MoWN2 (space group P-3m1) (-3.6% uniaxial strain along [0001]) was studied in GGA-PBE, where its lattice constant a equals 2.890 Å, its c equals 5.539 Å, its density equals 12.76 g/cm^3, its mean nearest-neighbour (NN) spacing equals 2.166 Å, its d_min(W–first shell) equals 2.163 Å and its maximum distance from W to its first-shell neighbors equals 2.163 Å.
Within GGA-PBEsol, strontiofluorite (F2Sr) is found to have a lattice constant a of 5.757 Å, a density of 4.372 g/cm^3 and a mean nearest-neighbour (NN) spacing of 2.493 Å. Experiment gives it a = 5.8 Å (300 K) and a density of 4.24 g/cm³ (fluorite).
Within GGA-PBEsol, InGa2Sb3 (space group Imm2) (at 1 GPa) is found to have a lattice constant a of 4.386 Å, a unit-cell edge length b of 13.16 Å, a c of 6.209 Å, a density of 5.740 g/cm^3, a mean nearest-neighbour (NN) spacing of 2.655 Å and a mean distance between the antimony site and the 4 closest atoms of 2.689 Å.
Within r²SCAN, Co2InSb (space group P21) (uniaxial [001] strain of -0.75%) is found to have a lattice constant a of 4.975 Å, a unit-cell edge length b of 4.962 Å, a c of 4.980 Å, a density of 9.592 g/cm^3, a mean nearest-neighbour (NN) spacing of 2.530 Å and a d_min(Co–first shell) of 2.500 Å.
Within GGA-PBEsol, FeO4V-II is found to have a lattice constant a of 5.620 Å, a unit-cell edge length b of 8.214 Å, a c of 6.102 Å, a density of 4.027 g/cm^3, a mean nearest-neighbour (NN) spacing of 1.750 Å and a d_min(V–first shell) of 1.676 Å. When it is measured, a = 5.628, b = 8.272, c = 6.112 Å (diffraction, on the paper's own axes). When FeO4V (P-1) is measured, the density is 3650 kg/m³, or 3.65 g/cm³.
V8CrAu2Al (space group Pmmm) was studied in GGA-PBE, where its lattice constant a equals 4.829 Å, its unit-cell edge length b equals 4.834 Å and its c equals 14.49 Å.
A two-dimensional (2D) nanosheet of BiInSeTe2 was studied in GGA-PBE, where its lattice constant a equals 4.283 Å, its mean nearest-neighbour (NN) spacing equals 2.985 Å and its thickness between the outermost atoms equals 6.960 Å.
AgAsClNi (space group R3m) (-0.75% isotropic strain within the (0001) plane) was studied in GGA-PBEsol, where its lattice constant a equals 3.239 Å, its c equals 22.67 Å, its density equals 6.697 g/cm^3, its mean nearest-neighbour (NN) spacing equals 2.389 Å, its d_min(Ni–first shell) equals 2.303 Å and its maximum distance from Ni to its first-shell neighbors equals 2.487 Å.
TiO2 (space group P6422) was studied in GGA-PBEsol, where its lattice constant a equals 5.708 Å, its c equals 6.271 Å, its density equals 2.248 g/cm^3, its mean nearest-neighbour (NN) spacing equals 1.807 Å, its d_min(O–first shell) equals 1.807 Å and its maximum distance from O to its first-shell neighbors equals 1.807 Å. Experimentally, TiO2 (rutile, P42/mnm) has a density of 4.23 g/cm³ (natural mineral).
ScIn2YN4 (space group P3m1) was studied in r²SCAN, where its lattice constant a equals 3.652 Å, its c equals 10.96 Å, its density equals 5.502 g/cm^3, its mean nearest-neighbour (NN) spacing equals 2.153 Å, its d_min(In–first shell) equals 2.183 Å and its maximum distance from In to its first-shell neighbors equals 2.200 Å.
TaTe4W (space group P-6m2) was studied in rev-vdW-DF2, where its lattice constant a equals 3.605 Å, its c equals 13.96 Å, its density equals 9.249 g/cm^3, its mean nearest-neighbour (NN) spacing equals 2.770 Å, its d_min(Ta–first shell) equals 2.792 Å and its maximum distance from Ta to its first-shell neighbors equals 2.792 Å.
Within GGA-PBE, TiHfCN (space group R3m) is found to have a lattice constant a of 3.154 Å, a c of 15.40 Å, a density of 9.477 g/cm^3 and a mean nearest-neighbour (NN) spacing of 2.208 Å.
Within r²SCAN, TaSi4C5 (space group P3m1) (-0.75% biaxial strain in the (0001) plane) is found to have a lattice constant a of 3.114 Å, a c of 13.11 Å, a density of 5.330 g/cm^3, a mean nearest-neighbour (NN) spacing of 1.903 Å, a d_min(Ta–first shell) of 2.027 Å and a maximum distance from Ta to its first-shell neighbors of 2.162 Å.
AgCoNbRh (space group Pmmm) (+3% isotropic strain within the (001) plane) was studied in r²SCAN, where its lattice constant a equals 3.641 Å, its unit-cell edge length b equals 4.140 Å, its c equals 3.924 Å, its density equals 10.18 g/cm^3, its mean nearest-neighbour (NN) spacing equals 2.676 Å and its d_min(Ag–first shell) equals 2.676 Å.
Within GGA-PBEsol, Mg3Na2P2S (space group P4/mmm) (-2.4% isotropic strain within the (001) plane) is found to have a lattice constant a of 3.755 Å, a c of 10.24 Å, a density of 2.450 g/cm^3, a mean nearest-neighbour (NN) spacing of 2.582 Å, a d_min(Na–first shell) of 2.655 Å and a maximum distance from Na to its first-shell neighbors of 3.278 Å.
S4Tl2ZnZr (space group C2/m) (+1% isotropic strain within the (001) plane) was studied in GGA-PBE, where its lattice constant a equals 15.18 Å, its unit-cell edge length b equals 3.750 Å, its c equals 6.785 Å, its density equals 5.999 g/cm^3, its mean nearest-neighbour (NN) spacing equals 2.658 Å and its d_min(Tl–first shell) equals 3.006 Å.